VMoSTe3 (space group P3m1), Br substituting for Te (site 2 of 3), 1 in 12 by r²SCAN -> density of states within about 0.4 eV of the Fermi energy 0.269 states/eV per atom, spin polarization around the Fermi energy 34.83 %, total spin moment m_s of the cell 4.877 μB, largest on-site spin moment 1.469 μB
MnS2 (space group Pa-3), (001) surface, 11.0 Å film by GGA-PBE -> density of states within about 0.2 eV of the Fermi energy 0.529 states/eV per atom, spin polarization around the Fermi energy -93.77 %, largest on-site spin moment 2.845 μB
C14 Be2Fe (space group P63/mmc) by GGA-PBEsol -> net spin moment 0.58 μB/atom [experimental value: net moment 0.647 μB/atom (at 5 K, by magnetisation measurements)]
trigonal GaBSb₂ (space group P3m1) by MACE-MPA-0 (machine-learned potential) -> V/N 23.7 Å^3/atom
rock-salt strontium selenide(110) slab (space group Fm3̄m), d_slab = 6.6 Å by PBE0@PBE -> electron affinity χ 2.07 eV [experimental value: SrSe (Fm-3m): electron affinity 1.77 eV (temperature dependence of conductivity and thermionic emission)]
LaY2H6F3 (space group R-3m) by r²SCAN -> G_H 30.49 GPa, Hill Young's modulus E_H 79.48 GPa, highest Gamma-point phonon wavenumber of the calculated cell 1370 cm-1, E_mix (ref. LaH₂F and YH₂F, both P6/mmm) 8.087 meV/atom
monoclinic ZnSnAsP(010) slab (space group Cc), d_slab = 12.2 Å by r²SCAN -> ionization potential (IP) 5.22 eV
hexagonal ordered Hf₀.₅Zr₀.₅N (space group P6̄m2) by GGA-PBE (remark: doubtful) -> mean Fermi velocity ⟨v_F⟩ 5.672 10⁵ m/s
monoclinic TiSnS₄ (space group P2/m), 2D sheet, 1 monolayer by PBE+D3(BJ) -> ΔE_f -0.82 eV atom⁻¹
tetragonal PtHgIn (space group P4₂/mmc) by GGA-PBEsol -> a-axis length 4.485 angstrom, c-axis lattice parameter 6.473 angstrom
ZrNbF6 (space group Fm-3m), Sc substituting for Zr, 1 in 4 by GGA-PBE (remark: doubtful) -> density of states within about 0.4 eV of the Fermi energy 0.835 states/eV per atom
HfCoNiSi2 (space group C2/m), Al substituting for Co, 1 in 6 by GGA-PBEsol -> a-axis length 10.44 angstrom, unit-cell parameter b 3.686 angstrom, c-axis lattice parameter 7.376 angstrom, avg. dopant–NN distance (4 neighbors) 2.386 angstrom, per-atom volume change ΔV/V_0 1.342 %
orthorhombic TiVO₄(100) slab (space group Cmmm), d_slab = 9.6 Å by LDA -> avg. NN distance r_NN 1.835 angstrom, slab thickness between the outermost nuclei 8.820 angstrom, minimum interatomic distance 1.750 angstrom
Ga2Al2Sb3As (space group Cm) by PW91 (remark: doubtful: the gap is so narrow that the bands may be inverted) -> electron effective mass m* 0.03 m_0
ThCd₂, (112̄0) thin film, film thickness ~8 Å by LDA (VWN) -> density of states within about 0.2 eV of the Fermi energy 1.087 states/eV per atom
rhombohedral AlInO₃ (space group R3c), neutral Al-on-In antisite defect, 40-atom host supercell, chemical potentials taken from the elemental phases by SevenNet-l3i5+D3(BJ) (machine-learned potential) -> defect formation energy -3.01 eV
YCl3 (space group C2/m), sheet, 1 layer by LDA -> electron affinity χ 3.69 eV
SrPbHfRuO6 (space group Pmmm) by GGA-PBE (remark: doubtful) -> net spin moment 0.20 μB/atom
monoclinic NbWTa₂S₆Se₂ (space group Pm) by PBE+D3(BJ) -> ΔE_f -1.01 eV atom⁻¹
ilmenite nickel titanate (space group R3̄), Ta incorporated on the Ti sublattice, 1 of 8 replaced by GGA-PBEsol -> largest on-site spin moment 1.449 μB
fcc Fe (space group Fm-3m), (001) surface, 5.2 Å film by GGA-PBE (remark: not the ground state) -> avg. NN distance r_NN 2.471 angstrom, slab thickness between the outermost nuclei 3.881 angstrom, minimum interatomic distance 2.471 angstrom
HfSiO4 (space group Cmmm), (010) surface, 6.5 Å film by GGA-PBE (remark: doubtful: it includes the strain energy of another functional's geometry) -> surface energy γ 1.02 J m⁻²
tetragonal CoAuPb₄ (space group I422) by GGA-PBEsol -> density of states within about 0.2 eV of the Fermi energy 0.801 states/eV per atom
Sn2GeSe6 (space group P-31m), sheet, 3 layers by PBE+D3(BJ) -> ionization potential (IP) 5.78 eV
GeSb2Te4 (space group R3m), sheet, 1 layer by rev-vdW-DF2 (remark: doubtful) -> ionization potential (IP) 4.76 eV
cubic sodium thioarsenate(001) slab (space group I4̄3m), d_slab = 14.0 Å by LDA -> ionization potential (IP) 5.95 eV
TaNbCN (space group Pm), W substituting for Nb (site 3 of 3), 1 in 6 by GGA-PBEsol -> a-axis length 4.440 angstrom, unit-cell parameter b 4.390 angstrom, c-axis lattice parameter 6.953 angstrom, avg. dopant–NN distance (6 neighbors) 2.194 angstrom, per-atom volume change ΔV/V_0 -0.384 %
rhombohedral NiPt(112̄0) slab (space group R3̄m), d_slab = 8.0 Å by GGA-PBEsol -> density of states within about 0.2 eV of the Fermi energy 1.651 states/eV per atom, spin polarization around the Fermi energy -58.49 %, largest on-site spin moment 0.923 μB
orthorhombic Pd₂Pt₄Ge₃ (space group Amm2) by AM05 (remark: doubtful: it includes the strain energy of another functional's geometry) -> ΔE_f -0.46 eV atom⁻¹
rhombohedral Mg₂AgCuSb₂ (space group R3m), neutral interstitial Li atom, 24-atom host supercell, chemical potentials taken from the elemental phases by PBE+D3 (remark: doubtful: it includes the strain energy of another functional's geometry) -> defect formation energy -0.19 eV
tetragonal LaBC (space group I4mm) by GGA-PBEsol -> density of states within about 0.4 eV of the Fermi energy 0.477 states/eV per atom, E_mix (ref. LaC₂ and LaB₂, both I4/mmm) 14.86 meV/atom
orthorhombic tridymite (silica) (space group C222₁) by PBE+D3(BJ) -> calculated energy band gap 5.43 eV [experimental value: SiO2 (quartz, P3121): band gap 9.0 eV (approximate)]